Computed values

* N-Nb2O5 in C2/m: MPB, on r2SCAN with the gap of HSE06 shortest wavelength at which a waveguide's dispersion is anomalous 713 nm
* In6WO12 in R-3: r2SCANh calculated least direct gap 3.64 eV, calculated band gap with spin-orbit coupling 3.63 eV, density 7.63 g/cm³, energy above competing phases 8 meV/atom
* Pr₉Ga₄ intermetallic in I4/m, tetragonal: r2SCAN (remark: 4f levels left out) calculated band gap 0.00 eV
* cerussite (lead(II) carbonate) in Pnma, orthorhombic: AMSET without the carriers' screening of phonons (r2SCAN's bands fitted to HSE06's, with spin-orbit coupling) mobility of electrons at 600 K by AMSET 3 cm²/(V s), peak power factor with electrons at 600 K by AMSET 1.0 μW/(cm K²), Seebeck coefficient with 10¹⁹ electrons per cm³ at 600 K by AMSET -335 μV/K, peak figure of merit with electrons at 600 K for an assumed lattice 0.05, mobility of electrons at 600 K by AMSET along the second-best axis 3 cm²/(V s), rate at which polar phonons scatter electrons in the pure crystal at 600 K 737.1 per ps
* chalcopyrite zinc germanium diphosphide in I-42d, tetragonal: an independent-particle absorption spectrum (r2SCAN, shifted to HSE06's gap) calculated height of the onset of absorption above the band gap 0.41 eV
* CrF3 in R-3c: r2SCAN, quasi-harmonic to first order mean linear thermal expansion at 300 K by r2SCAN 18.1 10⁻⁶/K, mean Grüneisen parameter at 300 K by r2SCAN 0.63, thermal pressure coefficient at 300 K by r2SCAN 1.73 MPa/K
* Ca3BN3 in P4/mmm, (110) surface: r2SCAN ionization potential 2.76 eV
* beta-pyrochlore RbOs₂O₆: r2SCAN volume 14.4 Å³/atom [experimental value: volume 14.34 Å³/atom (2 K, diffraction)]
* Rb6KO in C2/c: linear response in r2SCAN electron-phonon coupling λ 0.11
* LiInGe₂O₆ in C2/c, monoclinic: HSE06 calculated band gap 4.43 eV
* scandium aluminum germanide (ScAlGe) in Cmcm, orthorhombic, (130) slab: r2SCAN surface energy 0.95 J/m2
* (010) Sc₄AsTe₃ surface in Cmmm, orthorhombic: r2SCAN+rVV10 surface energy 0.64 J/m2
* rubidium gadolinium bromide (Rb₃GdBr₆) in C2/c, monoclinic: HSE06 calculated least direct gap 5.32 eV
* Hf₃N₄ (trihafnium tetranitride) in Pnma, orthorhombic: r2SCAN+rVV10 calculated band gap 0.23 eV [experimental value: Hf3N4 (I-43d): band gap 1.8 eV (at an unstated temperature, by x-ray absorption and emission)]
* Zr₂Fe₂Ni₅ intermetallic in C2/m, monoclinic, (001) slab: r2SCAN work function 4.77 eV
* Dy2NiMnO6 in P21/c: r2SCAN+U (remark: 4f moments left out) largest atomic moment 2.70 μB, magnetisation 0.54 T, lead of parallel spins over the best other order 13 meV per magnetic atom
* Sc₆MnBi₂ intermetallic in P-62m, hexagonal: r2SCAN largest atomic moment 3.50 μB, magnetisation 0.07 T, size of the spin polarisation at Fermi level 14 %, lead of parallel spins over the best other order 59 meV per magnetic atom
* InAlTe3 in Cc: r2SCAN+rVV10 with independent particles and HSE06's gap, where absorption reaches 1 per μm (remark: by direct transitions alone, 0.33 eV above the indirect gap) photon energy at which absorption reaches 1 per μm 1.94 eV
* Ti5Se8 in C2/m: r2SCAN+rVV10 density 5.40 g/cm³, energy above competing phases -10 meV/atom, cohesive energy 4.92 eV/atom, states at Fermi level 0.41 per eV per atom
* FeB in Cmcm: r2SCAN largest atomic moment 1.99 μB, magnetisation 1.39 T, size of the spin polarisation at Fermi level 48 %, lead of parallel spins over the best other order 40 meV per magnetic atom [experimental value: FeB (Pnma): ordered moment 1.1 μB (for Fe, 4 K, magnetisation), net moment 0.55 μB/atom (from magnetic isotherms, on a polycrystal)]
* Sc₂Cu₃Al₅ intermetallic in Cmc2₁, orthorhombic, (061) slab: r2SCAN surface energy 1.63 J/m2
* BiS₂ (bismuth disulfide) in C2/m, monoclinic: r2SCAN+rVV10 lattice thermal conductivity along a at 300 K by the Boltzmann equation in r2SCAN 1.67 W/(m K), lattice thermal conductivity along b at 300 K by the Boltzmann equation in r2SCAN 2.50 W/(m K), lattice thermal conductivity along c at 300 K by the Boltzmann equation in r2SCAN 1.15 W/(m K), free path beyond which half of the heat is carried at 300 K by the Boltzmann equation in r2SCAN 20.0 nm, mean lattice thermal conductivity with one isotope of each element at 300 K by the Boltzmann equation in r2SCAN 1.64 W/(m K), share of the heat-carrying phonons' scattering that is by four-phonon collisions at 300 K by the Boltzmann equation in r2SCAN 12.3 %
* Ag₂ICl₂ in Immm, orthorhombic: HSE06+D3 density 5.43 g/cm³, energy above competing phases 115 meV/atom
* Y₅SbTe₄ in I4/mmm, tetragonal: r2SCAN+rVV10 plasma frequency along a 4.31 eV, plasma frequency along b 4.31 eV, plasma frequency along c 1.92 eV, highest plasma frequency of any direction 4.31 eV
* nickel zirconium oxide (Ni₃₄Zr₃O₄₀) in I4/mmm, tetragonal: r2SCAN+U calculated band gap 3.07 eV
* ferropseudobrookite (ferrous dititanate), gap: own, wavelength: 589, thickness: 500: r2SCAN+U with independent particles and r2SCAN+U's gap, at long wavelengths long-wave refractive index by independent particles 2.345, long-wave birefringence by independent particles 0.154
* cinnabar-type mercury(II) selenide: Boltzmann transport at a constant relaxation time (r2SCAN's bands fitted to HSE06's, with spin-orbit coupling) peak power factor with electrons at 600 K for 10 fs 7.9 μW/(cm K²), peak power factor with electrons at 600 K for 10 fs along the best axis 9.5 μW/(cm K²), peak power factor with holes at 600 K for 10 fs 29.5 μW/(cm K²), peak power factor with holes at 600 K for 10 fs along the best axis 34.0 μW/(cm K²), conductivity mass with 10²¹ holes per cm³ at 600 K 1.26 mₑ, Seebeck coefficient with 10²¹ holes per cm³ at 600 K from the bands alone 111.8 μV/K
* KLiZn3O4 in Cm: HSE06 (remark: or more) least vertical distance from the electrons' band to the next, near its edge, in HSE06 3 eV
* barium zinc oxide (Ba₃ZnO₄) in R-3c, rhombohedral: r2SCANh static dielectric constant 22.0
* Sm₂Ge₂O₇ (samarium digermanate) in C2/m, monoclinic: HSE06 (remark: 4f levels left out) calculated least direct gap 5.73 eV
* (021) GeBrF₃ surface in Cmc2₁, orthorhombic: r2SCAN+rVV10 surface energy 0.11 J/m2
* Ba3W2O9 in R-3c: r2SCAN with independent particles and HSE06's gap, at long wavelengths long-wave birefringence by independent particles 0.102, long-wave refractive index by independent particles 2.02